Simulation summary

## Zr4P2Se3S (space group Pm), -1.5% uniaxial strain along [100]
r2SCAN+D3(BJ) results
lowest ω_opt(Γ) (< 0 if imaginary): 91.04 cm^-1

## ZnHfMg (space group I4mm)
DFT-HSE06 results
mean atomic volume: 19.3 A^3/atom

## akimotoite (MgSiO3)
DFT-r2SCAN results
remark: without LO-TO splitting
top zone-centre optical mode: 797 cm^-1
experiment: highest zone-centre phonon 802 cm⁻¹ (powder, 293 K, Raman spectroscopy)

## AlBN2 (space group P-4m2), at 6 GPa
SCAN results
mean atomic volume: 7.8 A^3/atom

## alpha-GeTe (space group R3m), +0.5% biaxial strain in the (0001) plane
DD-r2SCANH results
computed minimum vertical band gap: 0.953 eV

## YSbO3 (space group R3m), at the lattice parameters of InSbO3
mBJ results
computed minimum vertical band gap: 4.618 eV

## AgBS2 (space group I-42d)
DFT (LDA) results
directionally averaged hole effective mass (harmonic mean): 0.664 m0
highest zone-center phonon frequency of the computed cell: 678.0 cm^-1

## Ga4PAsSb2 (space group R3m)
HISS results
remark: doubtful
computed bandgap: 0.42 eV

## TaGe2 (space group Fddd)
DFT-HSE06 results
remark: without LO-TO splitting
top zone-centre optical mode: 282 cm^-1

## OF2 (space group I41/amd), at p = 2 GPa
rVV10 results
lowest ω_opt(Γ) (< 0 if imaginary): 31.09 cm^-1

## Ga4BAs3Sb2 (space group Cm)
DFT-HSE06 results
computed bandgap: 0.93 eV

## CuAu-ordered Ga2PAs (space group P-4m2)
DFT-r2SCAN results
remark: without LO-TO splitting
top zone-centre optical mode: 350 cm^-1

## Co2B (space group I4/mcm)
DFT-PBEsol results
N(E) within ~0.4 eV of EF: 1.061 states/eV per atom
degree of spin polarisation around EF: -47.30 %
highest zone-center phonon frequency of the computed cell: 526.3 cm^-1
largest local spin magnetic moment μ_spin: 0.950 μ_B
experiment: ordered moment 0.81 μB (single crystal, for Co, magnetometry)

## Sn2Se3 (space group R-3m)
DFT (LDA) results
N(E) within ~0.2 eV of EF: 0.431 states/eV per atom
GH: 16.02 GPa
Young's modulus (Voigt–Reuss–Hill average): 42.99 GPa
single-crystal elastic constant C11: 90.21 GPa
single-crystal elastic constant C12: 35.62 GPa
single-crystal elastic constant C13: 31.45 GPa

## MoWNb2 (space group Fm-3m)
optB86b-vdW results
mean atomic volume: 16.6 A^3/atom

## Ba2Bi2O2S3 (space group C2/m)
optB88-vdW results
me*: 0.45 m0

## Sc2O2Se (space group P-3m1)
DFT-PBEsol results
remark: without LO-TO splitting
top zone-centre optical mode: 494 cm^-1

## KCsSeF6 (space group P312)
DFT-PBEsol results
average high-frequency dielectric constant: 2.108
static refractive index n(0) averaged over directions: 1.452
birefringence (ne − no): -0.023
lowest ω_opt(Γ) (< 0 if imaginary): 10.32 cm^-1

## K2TlInO4 (space group P2/m)
MACE-MPA-0+D3(BJ) (machine-learned potential) results
mean atomic volume: 15.3 A^3/atom

## GaNaCs2I4 (space group P2/m)
DFT-PBEsol results
isotropic aggregate VS: 1.221 km s⁻¹
θD from the mean sound velocity: 115.8 K

## Mg2GeO4 (space group Imma), at p = 4 GPa
r2SCAN+SOC results
computed bandgap: 3.91 eV
experiment: Mg2GeO4 (spinel, Fd-3m): optical gap 5.1 eV (film, spectroscopic ellipsometry)

## AlAgSe2 (space group R-3m)
PBEsol+D3 results
computed bandgap: 0.80 eV
experiment: AlAgSe2 (chalcopyrite, I-42d): band gap 2.55 eV

## LuNaAs2O7 (space group C2)
WC results
remark: doubtful
directionally averaged hole effective mass (harmonic mean): 3.760 m0

## InScS2 (space group R-3m)
DFT-PBEsol results
remark: doubtful: the gap is so narrow that the bands may be inverted
directionally averaged hole effective mass (harmonic mean): 0.249 m0